Simulation summary

crystal  symmetry  system  method  remark  result  lab value
SrCaHfSnO<sub>6</sub>  F-43m  -  revTPSS  doubtful  directional harmonic mean hole mass ⟨1/m<sub>h</sub>*⟩⁻¹ 1.166 m_e  -
NbIrAl2  I-4m2  -  MACE-MPA-0 (machine-learned potential)  -  elastic stiffness c44 55.36 GPa; ν<sub>H</sub> 0.363; longitudinal sound speed in the polycrystalline material 5.280 km/s; S-wave velocity of the polycrystalline material 2.445 km/s; θ<sub>D</sub> from elastic constants 329.1 K  -
AgLiCl<sub>2</sub>  R-3m  uniaxially strained by +0.5% along [0001]  PBE+D2  -  calculated lowest direct band-gap energy E<sub>dir</sub> 3.053 eV  -
WSnSe4  P-6m2  on the lattice of WSnS4  r²SCAN  -  calculated band gap E<sub>g</sub> 0.00 eV  -
MgZnO2  Cm  -  rigid-ion Morse (force field)  -  K<sub>0</sub> 134 GPa  -
face-centered cubic tantalum metal  -  -  GGA-PBE  -  N(E) within ~0.2 eV of E<sub>F</sub> 1.222 states/eV per atom; mean Fermi velocity ⟨v<sub>F</sub>⟩ 5.538 10⁵ m/s; structural energy difference ΔE relative to the bcc phase 238.5 meV per atom  -
Ga3AlN2As2  Cmm2  +0.5% biaxial strain in the (001) plane  MACE-MPA-0 (machine-learned potential)  doubtful: it relaxed to a cell whose proportions differ from the given one's by over 8%  mean atomic volume 16.7 Å^3/atom  -
ScGa<sub>3</sub>O<sub>6</sub>  Cm  -  optB86b-vdW  doubtful  directional harmonic mean hole mass ⟨1/m<sub>h</sub>*⟩⁻¹ 4.719 m_e  -
wurtzite GaN  P63mc  -  GGA-PBEsol  -  lattice constant a 3.183 Å; unit-cell edge length c 5.185 Å; volumetric mass density 6.114 g/cm3; avg. NN distance r<sub>NN</sub> 1.946 Å; shortest center-to-vertex distance in the N coordination polyhedron 1.946 Å; maximum first-shell N–neighbour separation r<sub>max</sub> 1.953 Å  a = 3.189, c = 5.186 Å (wurtzite, single crystal, 5e+19 carriers per cm³, 298 K, platelets grown at high pressure, high free-electron concentration, X-ray diffraction), density = 6.15 g/cm³ (wurtzite)
Ag2PbGeSe4  Ama2  on the lattice of Ag2PbGeS4  GGA-PBEsol  -  calculated lowest direct band-gap energy E<sub>dir</sub> 0.462 eV  -
Ta3Si  Pm-3n  on the lattice of V3Si  r²SCAN  without LO-TO splitting  highest optical phonon frequency at Γ 434 cm-1  -
titania (TiO<sub>2</sub>)  P4<sub>2</sub>/mnm  lattice fixed to that of HfO<sub>2</sub>  GGA-PBE  -  avg. NN distance r<sub>NN</sub> 2.068 Å; mean Ti-site bond distance (CN = 6) 2.100 Å  -
ordered Sn<sub>0.25</sub>Ge<sub>0.125</sub>Si<sub>0.625</sub>  Cm  -  LAK  -  calculated band gap E<sub>g</sub> 0.29 eV  -
ordered Mg<sub>0.1</sub>Cd<sub>0.1</sub>Zn<sub>0.8</sub>O  P3m1  -  PBE0@PBE  -  calculated band gap E<sub>g</sub> 2.49 eV  -
GdPtHgAg  F-43m  -  PBEsol+U  -  mean atomic volume 20.0 Å^3/atom  -
α-quartz silicon dioxide  P3<sub>1</sub>21  -1% biaxial strain parallel to (0001)  GGA-PBE  -  lattice strain perpendicular to the (0001) planes 0.178 %  -
Zn<sub>3</sub>O<sub>4</sub>  Fd-3m  -1.2% biaxial strain parallel to (111)  RPBE  -  mean atomic volume 11.4 Å^3/atom  -
Zr<sub>2</sub>Nb<sub>3</sub>C<sub>2</sub>N<sub>3</sub>  I4mm  +1.5% biaxial strain parallel to (100)  RPBE  -  calculated band gap E<sub>g</sub> 0.00 eV  -
Hf2TiVO8  Pm  +1.5% biaxial strain in the (010) plane  GGA-PBEsol  -  lattice constant a 6.269 Å; unit cell dimension b 3.796 Å; unit-cell edge length c 9.378 Å; volumetric mass density 4.347 g/cm3; avg. NN distance r<sub>NN</sub> 1.881 Å; shortest center-to-vertex distance in the Hf coordination polyhedron 1.923 Å  -
SrMg2N2  P4mm  -0.5% uniaxial strain along [100]  GW (G₀W₀@PBE)  -  calculated band gap E<sub>g</sub> 1.91 eV  -
LaLuY<sub>2</sub>O<sub>6</sub>  P3m1  -2.25% biaxial strain parallel to (0001)  GGA-PBE  -  calculated band gap E<sub>g</sub> 3.85 eV  -
chromium monoxide (CrO)  P4<sub>2</sub>/mmc  +0.8% biaxial strain parallel to (001)  r²SCAN  doubtful  directional harmonic mean hole mass ⟨1/m<sub>h</sub>*⟩⁻¹ 4.399 m_e  -
TiSeTe  P-3m1  -  GGA-PBE  doubtful: it includes the strain energy of another functional's geometry  formation energy -0.81 eV per atom  -
ordered In<sub>0.25</sub>Ga<sub>0.75</sub>N  P3m1  -  rSCAN  -  calculated lowest direct band-gap energy E<sub>dir</sub> 1.108 eV  In0.25Ga0.75N (alloy, wurtzite, P63mc): band gap = 2.71 eV (film, spectroscopic ellipsometry)
ordered Ga<sub>0.5</sub>Al<sub>0.5</sub>Sb  P3m1  -  revPBE  -  mean atomic volume 30.7 Å^3/atom  -
In2SeS  R3m  +1.5% uniaxial strain along [0001]  GW (G₀W₀@PBE)  -  calculated band gap E<sub>g</sub> 1.28 eV  -
Pt3PdFe3  R3  -  GGA-PBEsol  -  magnetic moment 1.46 μB/atom  -
ordered In<sub>1.5</sub>Ga<sub>0.5</sub>O<sub>3</sub>  R3  uniaxially strained by -2.4% along [0001]  PET-MAD-S 1.6 (machine-learned potential)  -  ΔE vs. the undeformed cell 4.080 meV per atom; uniaxial tensile stress (negative in compression) -4.587 GPa  -
RuRhAl<sub>2</sub>  Fm-3m  -  WC  doubtful: it includes the strain energy of another functional's geometry  energy difference ΔE with respect to the P2/m phase -4.61 meV per atom  -
sodium hexafluoroscandate (Na<sub>3</sub>ScF<sub>6</sub>)  P2<sub>1</sub>/c  -  PET-MAD-S 1.6 (machine-learned potential)  -  mean atomic volume 12.9 Å^3/atom  volume = 13.20 Å³/atom (diffraction)
ordered PbHf<sub>0.5</sub>Ti<sub>0.5</sub>O<sub>3</sub>  Pmm2  -3% biaxial strain parallel to (001)  GGA-PBE  -  ΔE vs. the undeformed cell 8.095 meV per atom; mean in-plane normal stress in the tension-positive convention -2.370 GPa  -
Ge2SeS  P4/mmm  -  GGA-PBE  -  formation energy -0.21 eV per atom  -